TiW2 (Cmmm), +1.5% biaxial strain in the (001) plane, other dimensions held
functional: PBE
mean distance to the closest neighbouring atom: 2.740 angstrom
shortest Ti–neighbor distance in the first coordination shell: 2.738 angstrom
longest Ti–neighbour distance in the first coordination sphere: 3.228 angstrom

tetragonal ordered Sc0.25Ga0.25Al0.5N (P-42m, #111), -1.6% isotropic strain within the (001) plane
functional: PBEsol
strain perpendicular to the (001) plane: 1.901 %

orthorhombic ordered In0.8Al0.2P (Imm2, #44)
functional: PBE
electron effective mass m*: 0.07 m_e

orthorhombic ordered In0.5Ga0.5P0.5Sb0.5 (Pmm2, #25), -2.4% isotropic strain within the (001) plane
functional: RPBE
computed E_g: 0.00 eV

NiAs-type MoN (P63/mmc), -2% uniaxial strain along [1-100]
functional: PET-OMAD-S (machine-learned potential)
cell volume per atom: 9.7 Å^3/atom
experimental value: unstrained MoN (P63mc): volume = 10.01 Å³/atom (diffraction)

rhombohedral VTaCSi (R3m, #160)
functional: PBE
cell volume per atom: 13.0 Å^3/atom

trigonal Ga2BaH2 (P-3m1, #164), [0001] axis strained uniaxially by -3%
functional: vdW-DF-cx
near-Fermi-level density of states (DOS, window half-width ≈ 0.2 eV): 0.038 states/eV per atom
E_strained − E_unstrained: 2.611 meV atom⁻¹
stress along the uniaxial loading direction (positive for tension): -1.651 GPa

rhombohedral CdY2P2Br2 (R3m, #160)
functional: PBE
electron effective mass m*: 0.22 m_e

tetragonal ordered Ge0.1Si0.9 (I-4m2, #119)
functional: HSE06
computed direct band gap: 1.105 eV

Zr3Si3N8 (P-6), +0.8% biaxial strain in the (0001) plane
functional: HSE06@PBE
computed direct band gap: 3.345 eV

rhombohedral PdFe (R-3m, #166)
functional: PBE
cell volume per atom: 13.9 Å^3/atom

trigonal NiCoPtSi6 (P3m1, #156)
functional: PBEsol
density ρ: 6.456 g cm⁻³
mean distance to the closest neighbouring atom: 2.311 angstrom
cell parameter a: 3.850 angstrom
lattice parameter c: 9.641 angstrom
average Pt-site bond length (8 nearest neighbors): 2.466 angstrom

Na2MgCd (P63/mmc)
functional: LDA
min. optical phonon freq. at Γ (imag. as negative): 41.76 1/cm

Lu2GaScO6 (P-6m2), +1.5% shear strain between [11-20] and [1-100]
functional: LDA
harmonic average of the effective mass of holes over crystal directions: 1.403 m_e
E_strained − E_unstrained: 0.584 meV atom⁻¹
shear stress τ: 1.030 GPa

LaYO3 (P3m1), +2.4% uniaxial strain along [1-100], other dimensions held
functional: PBE
computed E_g: 3.95 eV

rhombohedral Mn3CaLi2O8 (R-3m, #166)
functional: HSE06
net magnetization: 0.64 μB per atom

orthorhombic Sn4NiAu3 (Pmma, #51)
functional: MACE-MPA-0 (machine-learned potential)
formation energy from the elements: -0.18 eV atom⁻¹

tetragonal ordered PbZr0.5Ti0.5O3 (I4mm, #107)
functional: BLYP
computed direct band gap: 2.803 eV

antifluorite Na2Se
functional: LDA
ν_H: 0.257
polycrystalline longitudinal elastic wave velocity v_l: 4.249 km s⁻¹
transverse wave speed c_T in a polycrystalline solid: 2.430 km s⁻¹
Debye temperature from elastic constants: 276.6 K

rhombohedral ordered Cd0.2Mg0.8S0.8Te0.2 (R3m, #160)
functional: MACE-MPA-0 (machine-learned potential)
formation energy from the elements: -1.12 eV atom⁻¹

Pt2S2SeTe (C2/m), -0.5% uniaxial strain along [010]
functional: rev-vdW-DF2
cell volume per atom: 21.3 Å^3/atom

monoclinic ordered W0.6Mo0.4Si2 (C2/m, #12), [001] axis strained uniaxially by -1%
functional: PBEsol
cell parameter a: 8.458 angstrom
b: 3.208 angstrom
lattice parameter c: 14.85 angstrom
density ρ: 8.551 g cm⁻³
mean distance to the closest neighbouring atom: 2.586 angstrom
shortest Si–neighbor distance in the first coordination shell: 2.577 angstrom

cubic Co3VN (Pm-3m, #221)
functional: SevenNet-l3i5 (machine-learned potential)
polycrystalline shear modulus in the Voigt-Reuss-Hill approximation: 63.90 GPa
E_VRH: 174.7 GPa
elastic modulus C11: 297.4 GPa
elastic modulus C12: 179.9 GPa
elastic modulus C44: 67.57 GPa
ν_H: 0.367

zinc-blende AlP, with the lattice vectors of GaP
functional: PET-OMat-S+D3(BJ) (machine-learned potential)
compression modulus: 89 GPa
experimental value: unstrained AlP (F-43m): bulk modulus = 95 GPa